DFT results

r²SCAN+rVV10 predicts that a monoclinic La2ScInO6(010) slab in P2_1/c (11.7 Å film) has an electron affinity (EA) of 2.62 eV.
DFT (PBE) predicts that a neutral Pd-on-Pb antisite (PdPb) in rhombohedral Pb2Pd3As in R-3m (24-atom cell) has an average DOS within approximately ±0.4 eV of the Fermi level of 0.478 states/eV per atom.
As measured, Tl3AsS3 (R3m) has a volume of 26.41 Å³/atom (diffraction). DFT (PBEsol) predicts that ellisite (Tl3AsS3) has a V/N of 25.6 Å3/atom.
DFT (PBEsol) gives the (0001) surface of corundum-type In2O3 in R-3c (9.7 Å film) a mean nearest-neighbor separation of 2.075 Å, a distance between the top and bottom atomic planes of the slab of 7.352 Å and a minimum atomic pair distance r_min of 1.985 Å.
DFT-LDA predicts that a neutral Co-on-S antisite (CoS) (4-fold site) in tetragonal nonacobalt octasulfide (Co9S8) in I4/mmm (34-atom cell) has an average DOS within approximately ±0.4 eV of the Fermi level of 0.538 states/eV per atom, a spin polarization P close to the Fermi level of -1.14 %, a total spin moment per cell of 5.332 μ_B and a highest spin magnetic moment among all atomic sites of 2.079 μ_B.
SevenNet-l3i5 (machine-learned potential) predicts that W replacing Nb (WNb) in tetragonal SrNbRu2Si2 in P4mm (1 in 4) has a substitution energy of 1.40 eV.
MEAM (force field) predicts that a monoclinic CoPd(100) slab in C2/m (13.1 Å film) has a surface energy σ of 1.83 J/m2.
r²SCAN+rVV10+SOC gives Ge substituting for In in Sc2InAl2N5 in R3m (1 in 4) (remark: doubtful: it includes the strain energy of another functional's geometry) a substitution energy of 0.88 eV.
In experiments on YNbO4 (C2/c), the band gap is 4.1 eV (powder, absorption edge and luminescence excitation). HSE06@PBE gives monoclinic yttrium orthoniobate (YNbO4) in P2/c a theoretical band-gap energy of 5.39 eV.
DFT (PBE) predicts that monoclinic Ti3VO8 in Cm has a Hill-averaged shear modulus G_H of 57.77 GPa, an E_VRH of 155.7 GPa, a highest spin magnetic moment among all atomic sites of 0.677 μ_B, a ΔH_mix relative to VO2 (C2/m) and TiO2 (C2/m) of 27.09 meV atom⁻¹, a ν_H of 0.348 and a polycrystalline longitudinal sound velocity of 8.160 km s⁻¹.
DFT (PBEsol) gives a neutral N vacancy defect (VN) (next to 4 Hf and 2 Ti) in tetragonal TiHfCN in I-4m2 (32-atom cell) an average DOS within approximately ±0.4 eV of the Fermi level of 0.299 states/eV per atom.
DFT (PBEsol) predicts that monoclinic Hf2ZrScSi2Ge2 in Pm has a V/N of 17.5 Å3/atom.
PET-OMat-S (machine-learned potential) gives the (110) face of β-brass (CuZn) in Pm-3m (12.4 Å film) a surface energy σ of 1.12 J/m2.
DFT (PBE) gives Cs2Ni3Se4 in Fmmm a theoretical largest E_g near the Fermi energy of 0.569 eV and a theoretical HOMO-LUMO gap of 0.569 eV.
MACE-MPA-0 (machine-learned potential) gives Ba2SrSi6 in C2/m an E_form of -0.35 eV per atom.
rev-vdW-DF2 gives a sheet of Zr2WTiSe8 in P2/m (1 layer) a work function of 5.27 eV.
r2SCAN meta-GGA predicts that monoclinic ordered Ge0.25Si0.75 in C2/m has a Debye temperature (elastic) of 548.8 K.
DFT (PBEsol) gives a Sr2PbO4-type dicadmium stannate(010) slab (14.9 Å film) an electron affinity (EA) of 5.37 eV.
r2SCAN meta-GGA predicts that a thin film exposing the (11-20) face of nickel monoarsenide (NiAs) (about 7 Å thick, with Co for the outermost Ni) has a work function of 5.15 eV.
SevenNet-l3i5 (machine-learned potential) gives the (110) surface of Fe2PtNi in Pmmm (4.3 Å film) a surface energy σ of 1.44 J/m2.
DFT (PBE) gives a neutral Li vacancy in LiF in Fm-3m (32-atom cell, Li-rich) an energy of formation of 6.63 eV.
DFT (PBE) predicts that a cubic WMn2Sn(110) slab in Fm-3m (4.3 Å film) (remark: doubtful) has a mean nearest-neighbor separation of 2.455 Å, a distance between the top and bottom atomic planes of the slab of 3.049 Å and a minimum atomic pair distance r_min of 2.357 Å.
DFT (PBE) predicts that Al replacing Si (AlSi) in tetragonal LaPd2Si2 in I4/mmm (under +1.5% of biaxial strain in the (001) plane, 10% Al) has an average DOS within approximately ±0.4 eV of the Fermi level of 0.569 states/eV per atom.
DFT (PBEsol) gives Al replacing Si (AlSi) (site 4 of 5) in monoclinic SnSi5Ge6 in Pm (1 in 10) (remark: doubtful: it includes the strain energy of another functional's geometry) a substitution energy of 0.28 eV.